Simulation summary

Within LAK, MgMn5Ir2 [Amm2] is found to have a D(E) averaged from about 0.2 eV below to about 0.2 eV above E_F of 0.693 states/eV per atom, an electron spin polarization in an energy window around E_F of -2.28 % and a largest local spin magnetic moment μ_spin of 3.786 μB.
Hf2W2N5 [C2/m] (+3% biaxial strain in the (001) plane) was studied in DFT-LDA, where its D(E) averaged from about 0.2 eV below to about 0.2 eV above E_F equals 0.233 states/eV per atom, its energy relative to the unstrained structure equals 34.06 meV atom⁻¹ and its direction-averaged in-plane stress σ_ip (positive for tension) equals 16.05 GPa.
Within RPBE, Cd2Sn2SeTe3 [No. 25] is found to have a D(E) averaged from about 0.2 eV below to about 0.2 eV above E_F of 0.202 states/eV per atom.
Within PW91, Ni4GeSi3 [R3] (+1% biaxial strain in the (0001) plane) is found to have a D(E) averaged from about 0.2 eV below to about 0.2 eV above E_F of 0.361 states/eV per atom.
TiPbCSn [No. 156] was studied in r2SCAN meta-GGA, where its D(E) averaged from about 0.2 eV below to about 0.2 eV above E_F equals 0.535 states/eV per atom, its electron spin polarization in an energy window around E_F equals 45.46 % and its largest local spin magnetic moment μ_spin equals 1.638 μB.
eta-Sn4Au [No. 68] was studied in r2SCAN meta-GGA, where its D(E) averaged from about 0.2 eV below to about 0.2 eV above E_F equals 0.400 states/eV per atom.
Within DFT-LDA, ScNbSi2 [Pmc21] (-1% biaxial strain in the (001) plane) is found to have a D(E) averaged from about 0.2 eV below to about 0.2 eV above E_F of 0.268 states/eV per atom.
AlNiLa [No. 189] (lattice parameters set to LaNiZn values) was studied in DFT-LDA, where its D(E) averaged from about 0.2 eV below to about 0.2 eV above E_F equals 0.833 states/eV per atom.
NiCoFe4 [No. 6] (under +2.25% shear between [100] and [010]) was studied in GGA-PBEsol, where its D(E) averaged from about 0.2 eV below to about 0.2 eV above E_F equals 0.931 states/eV per atom, its electron spin polarization in an energy window around E_F equals -34.19 %, its largest local spin magnetic moment μ_spin equals 2.521 μB, its energy relative to the unstrained structure equals 1.300 meV atom⁻¹ and its shear component of the stress tensor equals 1.711 GPa.
NbVO4 [No. 65] (biaxially strained by +1% in the (010) plane) was studied in PBE+rVV10L, where its D(E) averaged from about 0.2 eV below to about 0.2 eV above E_F equals 0.557 states/eV per atom, its electron spin polarization in an energy window around E_F equals 83.52 % and its largest local spin magnetic moment μ_spin equals 1.513 μB.
zirconium monosulfide [No. 129] (biaxially strained by -1% in the (100) plane) was studied in DFT-LDA, where its D(E) averaged from about 0.2 eV below to about 0.2 eV above E_F equals 0.567 states/eV per atom, its mean carrier speed at the Fermi energy equals 6.077 10⁵ m/s, its energy relative to the unstrained structure equals 2.534 meV atom⁻¹ and its direction-averaged in-plane stress σ_ip (positive for tension) equals -2.410 GPa.
Within r2SCAN meta-GGA, PbZnPd4 [No. 187] is found to have a D(E) averaged from about 0.2 eV below to about 0.2 eV above E_F of 0.374 states/eV per atom.
Within GGA-PBE, Ir3Ta [No. 221] (lattice parameters set to HfIr3 values) is found to have a D(E) averaged from about 0.2 eV below to about 0.2 eV above E_F of 0.388 states/eV per atom and a mean carrier speed at the Fermi energy of 5.742 10⁵ m/s.
Within BLYP, Ti6BSnSi [No. 174] is found to have a D(E) averaged from about 0.2 eV below to about 0.2 eV above E_F of 0.712 states/eV per atom.
NiPt [No. 166] was studied in SCAN, where its D(E) averaged from about 0.2 eV below to about 0.2 eV above E_F equals 0.386 states/eV per atom, its mean carrier speed at the Fermi energy equals 7.509 10⁵ m/s, its electron spin polarization in an energy window around E_F equals -13.59 % and its largest local spin magnetic moment μ_spin equals 1.061 μB. Experiment gives Ni0.5Pt0.5 (alloy, Fm-3m) an ordered moment of 0.28 μB (for Ni, magnetic diffuse neutron scattering).
VTiC2 [No. 166] (under +3.38% shear between [1-100] and [0001]) was studied in GGA-PBE, where its D(E) averaged from about 0.2 eV below to about 0.2 eV above E_F equals 0.425 states/eV per atom, its mean carrier speed at the Fermi energy equals 3.999 10⁵ m/s, its energy relative to the unstrained structure equals 7.277 meV atom⁻¹ and its shear component of the stress tensor equals 7.358 GPa.